Computed values

compound & space group & case & expt. & theory & result \\
\hline
GeNb2Si7Ti6 & Pmmm & pressure: 4 GPa & - & DFT-PBEsol & mean atomic volume 14.3 Å^3/atom \\
MnFePd3Ni3 & Amm2 & -0.75% uniaxial strain along [010] & - & DFT-PBE & mean atomic volume 13.1 Å^3/atom \\
GaS & - & sheet, +1.6% uniaxial strain along a shortest lattice vector & - & SCAN & VBM depth below vacuum 6.47 eV \\
HfO4Sn & Cmmm & -0.8% (100) biaxial strain & - & DFT (LDA) & strain energy per atom 2.911 meV/atom; half-trace of the in-plane stress tensor (compression negative) -4.689 GPa \\
alpha-Ga2O3 & - & -1.5% (0001) biaxial strain & unstrained Ga2O3 (α (corundum), R-3c): smallest direct gap 5.3 eV & HSE06@PBE & calculated minimum direct band gap 4.814 eV \\
Al5LiS8 & F-43m & - & - & DFT-PBE & hole eff. mass (directional harmonic avg.) 0.863 m0; G_H 37.72 GPa; Young's modulus (Voigt–Reuss–Hill average) 97.07 GPa; elastic constant C11 103.4 GPa; elastic constant C12 62.14 GPa \\
O3PbZr & Amm2 & - & volume 14.36 Å³/atom (diffraction) & MACE-MPA-0 (machine-learned potential) & mean atomic volume 15.3 Å^3/atom \\
PdPtSi2 & P2_1/m & -2% (010) biaxial strain & - & DFT-PBEsol & calculated E_gap 0.00 eV \\
V3MoSe8 & P-6m2 & - & - & rVV10 & mean atomic volume 21.1 Å^3/atom \\
cubic perovskite CaNbO3 & - & - & - & DFT-PBE & formation energy from the elements -2.72 eV atom⁻¹ \\
Ga2SSe & P3m1 & [1-100] axis strained uniaxially by -1% & - & DFT (LDA) & calculated minimum direct band gap 0.903 eV \\
GeO8Si3 & C2 & - & - & DFT-HSE06 & calculated minimum direct band gap 6.742 eV \\